Simulation summary

r2SCAN meta-GGA run on Fe2Ge3 (P-4c2) finished: volume per atom = 13.4 A^3/atom
CHGNet 0.3.0+D3(BJ) (machine-learned potential) run on BaCaTi2O6 (P4/mmm), +3% biaxial strain in the (001) plane finished: volume per atom = 12.7 A^3/atom
MACE-MPA-0 (machine-learned potential) run on Ba2CdO3 (C2/c) finished: volume per atom = 20.3 A^3/atom
SevenNet-0 (machine-learned potential) run on Fe6GaBi (P-6m2) finished: volume per atom = 13.9 A^3/atom
GGA-PBE run on ordered W0.5Mo0.5Al5 (P312), +0.5% uniaxial strain along [1-100] finished: volume per atom = 15.5 A^3/atom
rev-vdW-DF2 run on GaSbI (P-3m1) finished: volume per atom = 31.2 A^3/atom
GGA-PBEsol run on BaAl2SnO6 (P4/mmm) finished: volume per atom = 10.7 A^3/atom
PET-OMAD-S (machine-learned potential) run on rock-salt strontium monoxide finished: volume per atom = 16.8 A^3/atom [measured: volume = 14.99 Å³/atom (diffraction)]
GGA-PBE run on CaPt5 (P6/mmm) finished: volume per atom = 18.5 A^3/atom
GGA-PBEsol run on BaSnP2O8 (P-3m1) finished: volume per atom = 14.8 A^3/atom [measured: BaSnP2O8 (C2/m): volume = 14.13 Å³/atom (293 K, diffraction)]
rev-vdW-DF2 run on cobalt monogermanide (CoGe) (Pm-3m) finished: volume per atom = 12.5 A^3/atom
rigid-ion Morse (force field) run on orthorhombic barium metatitanate, -1.5% uniaxial strain along [010] (remark: doubtful) finished: volume per atom = 12.7 A^3/atom [measured: unstrained BaTiO3 (Amm2): volume = 12.87 Å³/atom (diffraction)]
GFN1-xTB (tight binding) run on CuPt-ordered Ga0.5Al0.5As, +1.2% biaxial strain in the (0001) plane finished: volume per atom = 23.2 A^3/atom
GGA-PBE run on MgPt (P213), -1.5% biaxial strain in the (001) plane finished: volume per atom = 16.3 A^3/atom
MACE-MPA-0 (machine-learned potential) run on Co5Ag2Cu (P3m1), -2.25% biaxial strain in the (0001) plane finished: volume per atom = 12.6 A^3/atom
PET-OMat-S (machine-learned potential) run on BaPbZr2O6 (Pmm2), -1.2% uniaxial strain along [100] finished: volume per atom = 15.1 A^3/atom
PET-OMAD-S (machine-learned potential) run on epsilon-Cu3Sn (Pmmn), -1.5% biaxial strain in the (001) plane finished: volume per atom = 13.6 A^3/atom [measured: unstrained Cu3Sn (Pmmn): volume = 14.05 Å³/atom (diffraction)]
GGA-PBEsol run on TiSn3Te8 (R-3m) finished: volume per atom = 29.9 A^3/atom
GGA-PBE run on ordered Sn0.5Ge0.5 (P6_3mc) finished: volume per atom = 29.9 A^3/atom
DFT-LDA run on ordered Cd0.5Zn0.5S (P-4m2), +1% uniaxial strain along [110] finished: volume per atom = 21.3 A^3/atom
SCAN run on W3ReO12 (Cm), at 5 GPa finished: volume per atom = 13.4 A^3/atom
GGA-PBE run on TiWO4 (Cmmm), +1.2% biaxial strain in the (001) plane finished: volume per atom = 11.2 A^3/atom
optB86b-vdW run on Mn3Co3GaSi (P4mm) finished: volume per atom = 11.2 A^3/atom
DFT-LDA run on BeGeP2 (R3m) finished: volume per atom = 16.9 A^3/atom
rVV10 run on TiPBr (P-6m2) finished: volume per atom = 23.5 A^3/atom
PBE+U run on Eu2CoIn8 (P4/mmm) finished: volume per atom = 25.2 A^3/atom
PET-OMat-S (machine-learned potential) run on Li2ZnVO4 (P-6m2) finished: volume per atom = 10.7 A^3/atom
r2SCAN meta-GGA run on orthorhombic zinc silicon nitride finished: volume per atom = 10.3 A^3/atom
GGA-PBE run on SnO2 (Fddd) finished: volume per atom = 23.6 A^3/atom [measured: SnO2 (P42/mnm): volume = 11.92 Å³/atom (diffraction)]
CHGNet 0.3.0 (machine-learned potential) run on LiMg (P-6m2), -1.5% biaxial strain in the (10-10) plane finished: volume per atom = 20.9 A^3/atom
r2SCAN meta-GGA run on ordered GeZr0.5Hf0.5O3 (Pmm2) finished: volume per atom = 13.8 A^3/atom
MACE-MPA-0 (machine-learned potential) run on RbKO (P4/nmm) finished: volume per atom = 25.6 A^3/atom